First-principles data

compound  space group  method  cohesive energy E_coh from ACFDT-RPA [eV per atom]  formation energy E_f at the RPA level [eV per atom]  measured
ScZn3  P6_3/mmc, #194  the RPA on formation and cohesion (on r²SCAN's orbitals)  2.11  -0.294  -
MgSb2O6  P4_2/mnm, #136  the RPA on formation and cohesion (on r²SCAN's orbitals)  4.37  -1.98  formation enthalpy -1733 kJ/mol, or -1.996 eV per atom (at 298 K, from the Gibbs energy and entropy)
sibirskite (CaBO2(OH))  -  the RPA on formation and cohesion (on r²SCAN's orbitals)  5.40  -2.59  -
rock-salt SrO  Fm-3m, #225  the RPA on formation and cohesion (on r²SCAN's orbitals)  5.03  -3.034  cohesive energy 1002 kJ/mol (atomization energy of the solid, per formula unit), formation enthalpy -592 kJ/mol (298 K, Kubaschewski thermochemical tables)